* Mo3 Se2 Te6 Zr1 (P3m1, trigonal), lattice fixed to that of TiMo3Se2Te6: DFT-HSE06 calculated E_g 0.00 eV
* NiPd5Si3 (nickel palladium silicide) (I-4m2, tetragonal), [100] axis strained uniaxially by -1%: HSEsol calculated E_g 0.00 eV
* C12H12Cl4AgN2 (P-1, triclinic), lattice fixed to that of C12H12Cl4CuN2: HSE06+D3(BJ) (remark: doubtful: a missing or small moment may come from starting with too little spin, or none) calculated E_g 0.00 eV
* Au2CuIn (Pmmn): HISS calculated E_g 0.00 eV
* ScInS2 (R3m): M06-SX calculated E_g 1.09 eV
* Ta4Ir5As5 (I-4): DFT-HSE06 calculated E_g 1.35 eV
* Zn3HgSe4 (zinc mercury selenide) (Fmm2, orthorhombic), Aem2-type ordering: DFT-HSE06 calculated E_g 1.61 eV
* 15R-ZnS (R3m): DFT-HSE06 calculated E_g 3.34 eV [measured: ZnS (phase not stated): band gap = 3.8 eV (direct)]
* LaTlS2 (lanthanum thallium sulfide) (P2/m, monoclinic), P2/m ordering, 67% unlike pairs: DFT-HSE06 calculated E_g 0.00 eV
* WMoN2 (P-6m2): GW (G₀W₀@PBEsol) calculated E_g 0.00 eV
* Hf4 Mo1 S8 Te2 (P3m1, trigonal): rVV10 calculated E_g 0.00 eV
* Al2 As1 In4 N5 (P3m1, trigonal): HSE12 calculated E_g 0.00 eV
* BaAl2ZrO6 (barium aluminum zirconium oxide) (P4/mmm, tetragonal), P = 20 GPa: HSE06@PBE calculated E_g 3.66 eV
* Cd4ZnSeTe4 (Cm): revM06 calculated E_g 2.91 eV
* Co1 Mo1 Ni2 Si4 W1 (C2, monoclinic), C2 ordering, 100% unlike pairs: HSEsol+SOC calculated E_g 0.00 eV
* BaYCu2Si2 (barium yttrium copper silicide) (P-3m1, trigonal): DFT-HSE06 calculated E_g 0.00 eV
* Sr2SnO4 (strontium tin oxide) (P21/c, monoclinic), [010] axis strained uniaxially by +1.6%: PBE0 calculated E_g 4.77 eV [measured: unstrained Sr2SnO4 (Cmce): optical gap = 4.6 eV (roughly, at an unstated temperature, by optical absorption)]
* C20H12N4S4 (C2/c, monoclinic), P = 2 GPa: HSE06+D3(BJ) calculated E_g 1.80 eV
* SrAg4Ge3 (strontium silver germanide) (P4/mmm, tetragonal): M06-SX calculated E_g 0.00 eV
* Ta4WCr3N4 (tantalum tungsten chromium nitride) (Amm2, orthorhombic): DFT-HSE06 calculated E_g 0.00 eV
* Na2MnTeO6 (R3), spins alternating (10-11) planes: DFT-HSE06 calculated E_g 4.14 eV
* Ca5Ga4Sn intermetallic (P4/mmm, tetragonal): vdW-DF3-opt1 calculated E_g 0.00 eV
* wurtzite ZnSe (P63mc): rSCAN calculated E_g 1.90 eV [measured: band gap = 2.83 eV (wurtzite, 300 K, direct)]
* Sc2Mg3Ge (scandium magnesium germanide) (Pm, monoclinic): r²SCAN+SOC calculated E_g 0.00 eV